Calculated properties

When GaAl₂PN₄ (I-42m) is calculated with PBEsol, the volume is 11 Å³ per atom.
When InP (indium phosphide) is calculated with PET-OMAD-S (machine-learned potential), the volume is 25 Å³ per atom. In experiments on InP (F-43m), the volume is 25.03 Å³/atom (diffraction).
We ran GFN1-xTB (tight binding) on GeSiC₂ (P-4m2) ((100) biaxial strain, ε = +1%) and found that its volume is 12 Å³ per atom.
We ran r2SCAN on rock-salt scandium monosulfide (Fm-3m) and found that its volume is 18 Å³ per atom. Experimentally, it has a volume of 17.23 Å³/atom (diffraction).
When In₂GaPSb₂ (I-4m2) is calculated with r2SCAN, the volume is 30 Å³ per atom.
We ran PET-OMAD-S (machine-learned potential) on CaCN₂ (calcium cyanamide) (R-3m) and found that its volume is 14 Å³ per atom. Experiment gives CaCN2 (R-3m) a volume of 14.54 Å³/atom (diffraction).
When KLiI₂ (P4/mmm) is calculated with PBE+D3(BJ), the volume is 36 Å³ per atom.
We ran PBEsol on cubic perovskite CsCdF3 (Pm-3m) and found that its volume is 18 Å³ per atom.
We ran optB88-vdW on zinc-blende ZnO ((001) biaxial strain, ε = +1.5%) and found that its volume is 12 Å³ per atom. Experiment gives unstrained ZnO (P63mc) a volume of 11.90 Å³/atom (293 K, diffraction).
When ZrV₂B₆ (R-3m) is calculated with PBEsol, the volume is 9 Å³ per atom.
When L12 ScPt₃ (Pm-3m) is calculated with r2SCAN, the volume is 16 Å³ per atom. In the lab, it shows a volume of 15.50 Å³/atom (diffraction).
We ran PET-OMat-S+D3(BJ) (machine-learned potential) on tetragonal barium peroxide (I4/mmm) (external pressure of 5 GPa) and found that its volume is 16 Å³ per atom. Experimentally, BaO2 (I4/mmm) at ambient pressure has a volume of 16.33 Å³/atom (diffraction).
We ran r2SCAN on antifluorite sodium telluride and found that its volume is 32 Å³ per atom. When it is measured, the volume is 32.60 Å³/atom (diffraction).
We ran PBEsol on Zr₃CN (R3m) and found that its volume is 15 Å³ per atom.
When LaOCl (P4/nmm) is calculated with PBEsol+D3, the volume is 19 Å³ per atom. In experiments on it, the volume is 19.46 Å³/atom (diffraction).
We ran PBEsol on SnSi₃C₄ (P-43m) and found that its volume is 12 Å³ per atom.